First-principles data

When tetragonal Ba4Sb4I3 (space group I4/mmm) is calculated with optB86b-vdW, the cell volume per atom is 37.6 Å^3/atom.
We ran r2SCAN+rVV10 on tetragonal K2HgSe2 (space group I4/mmm) and found that its cell volume per atom is 36.7 Å^3/atom.
We ran r2SCAN+rVV10 on AgGaSiTe4 (space group I-4) and found that its cell volume per atom is 31.1 Å^3/atom.
When hexagonal CuCoO2 (space group P63/mmc) is calculated with DFT-r2SCAN, the cell volume per atom is 9.8 Å^3/atom. In the lab, CuCoO2 (R-3m) shows a volume of 10.05 Å³/atom (diffraction).
We ran r2SCAN+D4 on WMoS4 (space group Pmm2) and found that its cell volume per atom is 19.9 Å^3/atom.
When hexagonal CsNi3As3 (space group P63/m) is calculated with r2SCAN+rVV10, the cell volume per atom is 22.1 Å^3/atom.
We ran DFT-PBE on trigonal Sc2NF2 (space group P-3m1) and found that its cell volume per atom is 13.6 Å^3/atom.
We ran DFT-PBE on orthorhombic NbIrAs (space group Pnma) and found that its cell volume per atom is 15.9 Å^3/atom.
When trigonal indium selenoiodide (InSeI) (space group P3m1) is calculated with optB86b-vdW, the cell volume per atom is 34.6 Å^3/atom. In experiments on InSeI (I41/a), the volume is 36.45 Å³/atom (diffraction).
When orthorhombic RbHIBr (space group Ima2) is calculated with r2SCAN+rVV10, the cell volume per atom is 33.0 Å^3/atom.
We ran DFT-PBEsol on monoclinic WSiO4 (space group C2/m) and found that its cell volume per atom is 9.4 Å^3/atom.
When tetragonal Au3Cd5 (space group I4/mcm) is calculated with DFT-r2SCAN, the cell volume per atom is 19.8 Å^3/atom. As measured, it has a volume of 19.25 Å³/atom (diffraction).
We ran DFT-HSE06 on tetragonal Sr2MgTeO6 (space group I4/m) and found that its cell volume per atom is 12.4 Å^3/atom.
When orthorhombic AgBiSCl2 (space group Cmcm) is calculated with r2SCAN+rVV10, the cell volume per atom is 23.7 Å^3/atom. When it is measured, the volume is 24.02 Å³/atom (diffraction).
We ran DFT-r2SCAN on hexagonal Ca2Zn6Ge3 (space group P-62m) and found that its cell volume per atom is 18.6 Å^3/atom.
When ZnSb2O6 (space group P42/mnm) is calculated with DFT-r2SCAN, the cell volume per atom is 11.3 Å^3/atom. Experiment gives it a volume of 11.19 Å³/atom (diffraction).
We ran DFT-r2SCAN on trigonal YbZn2P2 (space group P-3m1) and found that its cell volume per atom is 18.4 Å^3/atom. In the lab, it shows a volume of 19.02 Å³/atom (diffraction).
When elpasolite Cs2LiCeCl6 is calculated with r2SCAN+rVV10, the cell volume per atom is 29.5 Å^3/atom.
When Y2PaBH4 (space group R3m) is calculated with DFT-r2SCAN, the cell volume per atom is 13.7 Å^3/atom.
We ran r2SCAN+rVV10 on triclinic LiBiCl4 (space group P-1) and found that its cell volume per atom is 24.3 Å^3/atom.
We ran DFT-r2SCAN on rhombohedral LiSnSb (space group R3m) and found that its cell volume per atom is 26.8 Å^3/atom.
We ran DFT-r2SCAN on trigonal AcZnGaH (space group P3m1) and found that its cell volume per atom is 19.4 Å^3/atom.
When PrTeBr (space group P4/nmm) is calculated with r2SCAN+rVV10, the cell volume per atom is 29.9 Å^3/atom.
When tetragonal Na3TmHg2Pb2 (space group P4/mmm) is calculated with DFT-r2SCAN, the cell volume per atom is 26.2 Å^3/atom.